Simulation summary

Q: What does PBEsol give for the (010) surface of SnGeO4 (Cmmm) (9.8 Å film)?
A: The CBM depth below vacuum is 6.25 eV.

Task: estimate the MACE-MPA-0 (machine-learned potential) result for a H_{i}^0 center in N2 Sn1 Zn1 (P-6m2, No. 187) (32-atom supercell, referenced to the pure elements).
Answer: formation enthalpy -0.09 eV

Task: estimate the SCAN result for an O_{i}^0 center in Se2 Ta1 (P6_3/mmc, No. 194) (24-atom simulation cell, Se-rich chemical potentials) (remark: doubtful: it includes the strain energy of another functional's geometry).
Answer: formation enthalpy -1.51 eV

Q: What does r²SCAN give for AlInGa2O6 (R3)?
A: The a-axis lattice constant is 5.063 Å and the c-axis length is 13.63 Å.

Task: estimate the PBEsol result for Hf1 Sc1 Si1(10-10) (P6_3/mmc, No. 194) (slab thickness = 12.1 Å).
Answer: WF 3.43 eV

Q: What does HSE06@PBE give for Bi1 Cl3 (Pm-3m, No. 221)?
A: The theoretical band gap Eg is 1.70 eV.

Q: What does PBEsol give for As3 In5 Sb2 (Cm, No. 8)?
A: The volume is 30.6 Å³/atom.

Task: estimate the PBEsol result for the (010) surface of Ta3CN2 (Amm2) (4.6 Å film).
Answer: E_surf 3.55 J/m2

Task: estimate the PBEsol result for Cl substituting for P (next to 4 Mo and 2 Ti) in TiMoP2 (Imm2) (1 in 18).
Answer: substitutional energy 1.86 eV

Task: estimate the PBE+D3(BJ) result for As3 Bi4 Sb1 Se6 Te6 (Pm, No. 6).
Answer: heat of formation -0.21 eV per atom

Q: What does PBE give for SnSiGe2 (I-42d)?
A: The heat of formation is 0.04 eV per atom.

Task: estimate the PBE result for a Nb_{Hf} center (site 2 of 2) in Hf2 O8 Ti1 V1 (Pm, No. 6) (1 in every 4 substituted).
Answer: a-axis lattice constant 6.286 Å, lattice constant b 3.936 Å, c-axis length 9.000 Å, average distance from the dopant site to its 5 nearest neighbors 1.946 Å and ΔV/V (per-atom volumes) -0.125 %

Task: estimate the PBEsol result for In1 Rb1 S2(110) (I-42d, No. 122) (slab thickness = 5.2 Å).
Answer: CBM depth below vacuum 2.20 eV

Q: What does PBEsol give for Nb2 O5(010) (Pmmn, No. 59) (slab thickness = 6.4 Å)?
A: The mean nearest-neighbor separation is 1.871 Å, the film thickness measured between the outermost atomic centers is 4.572 Å and the shortest interatomic distance is 1.825 Å.

Q: What does PBEsol give for Hf1 O4 Sn1(010) (Cmmm, No. 65) (slab thickness = 13.6 Å)?
A: The E_surf is 1.24 J/m2.

Q: What does PBE give for Al2 Ga1 In1 Sb4 (P-4m2, No. 115)?
A: The a-axis lattice constant is 4.475 Å and the c-axis length is 12.64 Å.

Q: What does r²SCAN give for Ag3 P1 S4 (Pmn2_1, No. 31)?
A: The heat of formation is -0.28 eV per atom.

Q: What does PBE give for Al3 Ga1 N4 (P3m1, No. 156)?
A: The theoretical band gap Eg is 3.40 eV.
Measurements on Al0.75Ga0.25N (alloy, wurtzite, P63mc) find a band gap of 5.25 eV (film, 300 K, deep-UV photoluminescence).

Q: What does PBE+D3(BJ) give for a V_{Al}^0 center (next to 1 Al and 3 S) in Al2 S1 Se1 (P-6m2, No. 187) (supercell of 32 atoms) (remark: doubtful: the moment doesn't fit the electron count, so bands are partly filled on this k-mesh)?
A: The net spin magnetic moment per cell is 0.556 Bohr magnetons and the largest atomic spin magnetic moment is 0.037 Bohr magnetons.

Q: What does PBEsol give for the (010) surface of Si2GeN4 (P21/m) (5.9 Å film)?
A: The theoretical Eg (direct) is 1.679 eV.

Task: estimate the AM05 result for an Al_{Si} center in C1 Ge3 Si4 (P-43m, No. 215) (1 in every 16 substituted) (remark: doubtful).
Answer: density of states N(E) averaged over approximately EF ± 0.4 eV 0.166 states/eV per atom

Task: estimate the GFN1-xTB (tight binding) result for C2 Ge2 Si3 Sn1 (Cm, No. 8).
Answer: density of states N(E) averaged over approximately EF ± 0.4 eV 0.131 states/eV per atom

Task: estimate the LDA result for a 2D sheet of P1 S3 Ti1 (R-3, No. 148) (number of layers: 1) (remark: doubtful).
Answer: magnetization M 0.00 μ_B/atom

Task: estimate the PBE result for the (100) surface of NbWSi4 (C2/m) (16.1 Å film).
Answer: E_surf 2.07 J/m2